crystal; symmetry; system; method; remark; result; lab value
AgBa6P2; P-31m; -; r²SCAN; -; "density ρ 3.76 g/cm3; energy relative to competing phases 35 meV atom⁻¹; cohesion energy 3.15 eV/atom; density of states at the Fermi energy 0.59 per eV per atom"; -
chalcopyrite BeGeP2; -; face: (1 1 0); r²SCAN+rVV10, with faces that a learned potential relaxed and DFT didn't; -; E_f (5 nm NP, from slabs relaxed by MLIP, not DFT) -0.149 eV/atom; -
GaNbP2O12S; Cc; -; r²SCAN; -; ΔH_f -2.22 eV/atom; -
Ba2OTe(001) slab; P4/nmm; -; r²SCAN; -; valence band maximum below the vacuum level 4.09 eV; -
Au6MgSc5(123) slab; Immm; -; r²SCAN+rVV10; -; surface energy σ 1.39 J/m^2; -
Sn3In3Ca2(111) slab; Pmmm; -; r²SCAN; perhaps lowered by a distortion; surface energy σ 0.54 J/m^2; -
WIr7N16(11-1) slab; P1; -; r²SCAN; -; surface energy σ 1.71 J/m^2; -
Sr2SiTe2S2; P21/m; -; a learned potential, on slabs that it relaxed and DFT didn't; -; "Wulff-averaged surface energy from slabs optimized by a machine learning interatomic potential without DFT relaxation 0.40 J/m^2; surface area share of the dominant form in the equilibrium morphology (slabs relaxed by ML potential, not DFT) 36 %; equilibrium morphology flatness from MLFF-optimised slabs without DFT re-optimisation 1.3; Wulff shape elongation (MLIP-relaxed slabs, no DFT relaxation) 1.02; equilibrium morphology sphericity (slabs optimised by ML potential, not by DFT) 0.86"; -
Sc3BiS6; P21/m; -; r²SCAN+D4; -; ΔH_f -1.74 eV/atom; -
La9Ni2In3; P-3m1; -; r²SCAN; -; ΔH_f -0.34 eV/atom; -
PbBa15O4F24; Cm; -; PBE0; -; ΔH_f -3.69 eV/atom; -
VFe6Ge; R-3m; -; r²SCAN; -; "G 75 GPa; Young's modulus 194 GPa"; -
Ga3Fe2; P-3m1; -; r²SCAN; -; mean energy for a set of vacant lattice sites 0.95 eV; -
baddeleyite (zirconium(IV) oxide); -; Ca at the Zr position; the study of a defect (r²SCAN, against HSE06's band edges, with one trapped carrier's self-interaction removed); -; defect formation energy at mid-gap under the most favorable growth conditions 0.45 eV; -
SrBaSb3; Pnna; -; r²SCAN+rVV10; -; bulk elastic modulus 35 GPa; -
ScB3O6; C2; -; the study of doping limits (r²SCAN, against HSE06's band edges); -; "n-type dopability limit below the conduction-band minimum (CBM) 0.56 eV; p-type Fermi level limit above E_v 0.76 eV"; -
Cd2CaSb2; P-3m1; -; r²SCAN+rVV10; -; energy cost of the most favourable interchange of two atoms of different species 1.43 eV; -
CuRh3Ti2; P4/mmm; -; r²SCAN; -; net magnetic moment μ 0.00 Bohr magnetons per atom; -
Mg2PN3; Cc; -; HSE; -; computed bandgap energy 4.74 eV; Mg2PN3 (Cmc21): band gap = 5.0 eV (powder, diffuse reflectance)
Ni3Bi2S2; C2/m; neutral S vacancy, S-rich; r²SCAN; -; formation energy 2.19 eV; -
Pb5Co3Si(10-1) slab; C2/m; -; r²SCAN; -; surface energy σ 0.61 J/m^2; -
B6As (boron subarsenide); R-3m; -; r²SCAN; -; bulk elastic modulus 191 GPa; bulk modulus = 150 GPa (powder, 300 K, synchrotron X-ray diffraction in a diamond anvil cell)
monoclinic gallium monotelluride; C2/m; scheme: MBD-FI, parts: layers; HSE06+MBD-FI; -; HSE06 exfoliation energy per unit area with many-body dispersion (MBD-FI) 12.7 meV/Å^2; -
MoBa2O4; I4/mmm; -; r²SCAN; -; "largest local moment 0.91 μ_B; saturation magnetization 0.00 T; Fermi-level spin polarization magnitude 0.00 %; energy gain of the FM state over the most stable alternative spin configuration -59 meV per magnetic atom"; -